diamond cubic Si in Fd-3m, (001) surface, 9.6 Å film, hydrogen-capped by AM05 => calculated energy gap 1.2 eV [experiment: bulk Si (diamond structure, Fd-3m): band gap 1.12 eV]
MgZn2O3 in P3m1 by r2SCAN+D3(BJ) => calculated energy gap 1.8 eV [experiment: MgZn2O3 (alloy, P63mc): band gap 3.99 eV (film, optical transmission)]
Ce2O3(0001) surface in P-3m1, 5.9 Å film by revPBE => calculated energy gap 0.0 eV [experiment: bulk Ce2O3 (P-3m1): band gap 2.4 eV]
WSSe in Cm by HSE06@PBE => calculated energy gap 1.3 eV [experiment: WSSe (P3m1): optical gap 1.9 eV (film, 1 layer, 0 K, photoluminescence)]
ZrCoBi(110) surface in F-43m, 6.5 Å film by PBEsol => calculated energy gap 0.0 eV
low quartz (SiO2), (0001) face, 5.5 Å film by HSE06@PBE => calculated energy gap 5.2 eV [experiment: bulk SiO2 (α-quartz, P3121): band gap 8.9 eV]
TiSiN2O in Cc by rSCAN => calculated energy gap 2.8 eV
InAl2Sb3(11-20) surface in P3m1, 9.0 Å film by PBE => calculated energy gap 0.8 eV
Sb2SeSTe in P2/m by HSE06@PBE => calculated energy gap 0.8 eV
Bi2P2S3 in C2/m by PBEsol => calculated energy gap 0.0 eV
Hf3ZrSe8 in C2/m, freestanding sheet, 1 layer by PBE0@PBE => calculated energy gap 2.0 eV
α-SnSe, freestanding sheet, 2 layers by WC => calculated energy gap 0.7 eV [experiment: SnSe (alpha phase monolayer, staggered black-phosphorus type, Pnma): band gap 2.12 eV (monolayer, film, 4.2 K, scanning tunneling spectroscopy)]
InGaSe2, freestanding sheet by HSE06 => calculated energy gap 2.7 eV
PtTe in R-3m, freestanding sheet, 3 layers by rev-vdW-DF2 => calculated energy gap 0.0 eV [experiment: bulk PtTe (R-3m): band gap 0 eV (a metal, no gap)]
Pb3SSe2(11-20) surface in P-3m1, 8.7 Å film by HSE06@PBE => calculated energy gap 1.8 eV
cotunnite-type CaH2(100) surface in Pnma, 11.8 Å film by HSE06@PBE => calculated energy gap 4.3 eV
InAl2P3 in Imm2 by HSE06@PBE => calculated energy gap 2.2 eV
HfZr3O8(001) surface in Immm, 10.4 Å film by PBE => calculated energy gap 2.6 eV
Zr2TiSnO8 in I-4m2 by HSEsol => calculated energy gap 4.9 eV
ScInAl2N4 in Pm by r²SCAN => calculated energy gap 2.6 eV
Al2Ga2P3As in Amm2 by PBE => calculated energy gap 1.4 eV
AlBN2, (010) film, about 10 Å thick (on the ordered crystal's own axes), with In for the outermost Al by HSE06 => calculated energy gap 0.0 eV
NiTi2(111) surface in Fm-3m, 16.9 Å film by PBE => calculated energy gap 0.0 eV
H2CdO2 in P-3m1 by r2SCAN+rVV10 => calculated energy gap 2.2 eV [experiment: H2CdO2 (P-3m1): band gap 4.45 eV (nanostructure, 40 nm, optical absorption)]